Simulation summary

Task: estimate the HSE06 result for ZnGa2SnN4 (Pmm2, orthorhombic).
Answer: calculated band gap 1.11 eV

Q: What does r²SCAN give for Ga2NP (R3m, rhombohedral) (uniaxial strain ε = -2% along [1-100])?
A: The calculated band gap is 0.00 eV.

Task: estimate the LDA result for silver gallium telluride (P3m1, trigonal) (lattice fixed to that of InGaTe2).
Answer: calculated band gap 0.00 eV
Experimentally, unstrained AgGaTe2 (I-42d) has a band gap of 1.32 eV.

Q: What does DD-RSH-CAM give for Ba2Nb2O7 (C2/m, monoclinic)?
A: The calculated band gap is 7.69 eV.

Task: estimate the r2SCAN+SOC result for Ir3Mg (Cmmm, orthorhombic) (lattice fixed to that of Ir3Zn).
Answer: calculated band gap 0.00 eV

Q: What does HSEsol give for InAu2Bi (Pm, monoclinic) (remark: doubtful: it relaxed to a cell whose proportions differ from the given one's by over 8%)?
A: The calculated band gap is 0.00 eV.

Q: What does HSE06+D3 give for GeF4 (I-43m) (at 6 GPa)?
A: The calculated band gap is 7.69 eV.

Q: What does HSE06 give for Na2GeMoN4 (I-4)?
A: The calculated band gap is 2.84 eV.

Task: estimate the evGW0@r2SCAN result for RbMg4Sb3 (R-3m, rhombohedral).
Answer: calculated band gap 1.49 eV

Q: What does PBEsol give for K2InBiI6 (R3, rhombohedral)?
A: The calculated band gap is 0.92 eV.

Task: estimate the HSE06 result for ScRhCuAu (Pmmm, orthorhombic) (lattice fixed to that of ScRhPtAu).
Answer: calculated band gap 0.00 eV

Q: What does r2SCAN+rVV10 give for ordered CdS0.2Se0.6Te0.2 (R3m, rhombohedral)?
A: The calculated band gap is 0.38 eV.

Q: What does TASK give for zinc-blende CdTe (F-43m)?
A: The calculated band gap is 1.91 eV.
As measured, CdTe (F-43m) has a band gap of 1.5 eV (zinc blende).

Task: estimate the vdW-DF2 result for calcium metavanadate (C2/m, monoclinic).
Answer: calculated band gap 2.49 eV

Q: What does HSE06+D3(BJ) give for BaBi2O4 (C2/m, monoclinic) (at p = 6 GPa)?
A: The calculated band gap is 3.43 eV.

Task: estimate the r2SCAN+rVV10 result for cadmium selenide (R3m, rhombohedral).
Answer: calculated band gap 1.04 eV
In the lab, CdSe (phase not stated) shows a band gap of 1.7 eV (bulk macrocrystals).

Q: What does PBEsol+DMFT give for V5S4 (I4/m, tetragonal)?
A: The calculated band gap is 0.00 eV.

Q: What does HSE06 give for ordered BaLaAs0.5P0.5 (Imma, orthorhombic)?
A: The calculated band gap is 0.00 eV.

Task: estimate the HISS result for TlSbF4 (C2, monoclinic) ((001) plane strained biaxially by +1%).
Answer: calculated band gap 5.87 eV

Task: estimate the HSE06 result for Na2YInO4 (P2/m, monoclinic) (lattice fixed to that of Na2YBiO4).
Answer: calculated band gap 3.47 eV

Q: What does GW (G0W0 from PBEsol) give for TiSe2Br2 (C2/m, monoclinic)?
A: The calculated band gap is 1.78 eV.

Q: What does LDA give for AuGaSe2 (R-3m, rhombohedral)?
A: The calculated band gap is 0.00 eV.

Task: estimate the rSCAN result for Al2BPAs2 (P3m1) (+1% biaxial strain in the (0001) plane).
Answer: calculated band gap 0.55 eV

Q: What does HSE06 give for TiOs2Ge (Fm-3m) (remark: doubtful)?
A: The calculated band gap is 0.65 eV.